Calculations on a Sb atom occupying a Zn lattice site (next to 1 Se and 3 Te) in MgZn3Se2Te2 (space group P3m1, no. 156) (1 in every 12 substituted) with MS1 (remark: doubtful) yield a computed maximum bandgap in the neighbourhood of the Fermi energy of 0.895 eV.
Calculations on a Bi atom occupying a Si lattice site in Ba3SiO5 (space group P-43m, no. 215) (1 in every 4 substituted) with DD-r2SCANH (remark: doubtful) yield a computed maximum bandgap in the neighbourhood of the Fermi energy of 3.125 eV.
With HSE06+D3(BJ), we obtain for a P atom occupying a Se lattice site (site 3 of 5) in TiSn4S5Se5 (space group P3m1, no. 156) (1 in every 15 substituted) a computed maximum bandgap in the neighbourhood of the Fermi energy of 0.614 eV and a computed occupied-unoccupied gap of 0.000 eV.
Calculations on Cu4Zn2Si2TeSe7 (space group P1, no. 1) (distant dopant pair) with r2SCANh yield a computed maximum bandgap in the neighbourhood of the Fermi energy of 1.580 eV and a computed occupied-unoccupied gap of 1.580 eV.
Experiment gives undoped Sr3SiO (Pnma) a band gap of 0.84 eV (powder, diffuse reflectance). Calculations on a S atom occupying an O lattice site in orthorhombic inverse perovskite Sr3SiO (1 in every 8 substituted) with r2SCANh yield a computed maximum bandgap in the neighbourhood of the Fermi energy of 1.169 eV and a computed occupied-unoccupied gap of 1.169 eV.
In experiments on undoped SrSnO3 (Pnma), the band gap is 4.1 eV. With HSE06, we obtain for H substituting for O (4-fold site) in orthorhombic SrSnO3 (space group Pnma) (1 in 24) a computed maximum bandgap in the neighbourhood of the Fermi energy of 3.662 eV and a computed occupied-unoccupied gap of 0.000 eV.
Calculations on neutral S on the Ag site in NaAgGa2S4 (space group I-4, no. 82) (32-atom host supercell) with HSE12 (remark: doubtful) yield a computed maximum bandgap in the neighbourhood of the Fermi energy of 1.929 eV.
With HSE06, we obtain for a Hf atom occupying an Y lattice site in YS2 (space group C2/m, no. 12) (1 in every 8 substituted) a computed maximum bandgap in the neighbourhood of the Fermi energy of 2.464 eV and a computed occupied-unoccupied gap of 0.000 eV.
Calculations on Mg3Cd3Se4Te2 (space group P1) with vdW-DF2 yield a computed maximum bandgap in the neighbourhood of the Fermi energy of 0.879 eV and a computed occupied-unoccupied gap of 0.879 eV.
With HSE06, we obtain for a neutral missing Na atom in NaAgIn2Te4 (space group I-4, no. 82) (32-atom host supercell) a computed maximum bandgap in the neighbourhood of the Fermi energy of 1.386 eV and a computed occupied-unoccupied gap of 0.000 eV.
Calculations on a neutral missing Zr atom in Zr2TiGeO8 (space group C2/m, no. 12) (36-atom host supercell) with HSE06 yield a computed maximum bandgap in the neighbourhood of the Fermi energy of 1.907 eV, a computed occupied-unoccupied gap of 1.907 eV, a net μ_spin per cell of 4 μB and a maximum spin magnetic moment on a single atom of 0.722 μB.
Calculations on a neutral interstitial O atom in SrN6 (space group Fddd, no. 70) (56-atom host supercell) with TASK yield a computed maximum bandgap in the neighbourhood of the Fermi energy of 3.044 eV and a computed occupied-unoccupied gap of 3.044 eV.
Calculations on a F atom occupying an O lattice site in Na2H4AlO4Cl (space group P4/nmm, no. 129) (1 in every 16 substituted) with MS1 yield a computed maximum bandgap in the neighbourhood of the Fermi energy of 5.030 eV and a computed occupied-unoccupied gap of 0.000 eV.
In experiments on undoped ZnTiO3 (R-3), the band gap is 3.06 eV. With HSE06, we obtain for a Re atom occupying a Ti lattice site in ecandrewsite (ZnTiO3) (1 in every 8 substituted) a computed maximum bandgap in the neighbourhood of the Fermi energy of 2.601 eV, a computed occupied-unoccupied gap of 2.601 eV and a net μ_spin per cell of 3 μB.
Measurements on undoped ZrSiO4 (I41/amd) find a band gap of 7.1 eV (estimate from synchrotron-excited luminescence spectra). Calculations on Cr substituting for Zr in ZrSiO4 (space group I41/amd) (1 in 6) with r2SCAN yield a computed maximum bandgap in the neighbourhood of the Fermi energy of 1.199 eV and a computed occupied-unoccupied gap of 0.388 eV.
Calculations on orthorhombic BeSiN2 (space group Pna2_1, no. 33) with HSE06 yield a computed maximum bandgap in the neighbourhood of the Fermi energy of 6.492 eV and a computed occupied-unoccupied gap of 6.492 eV.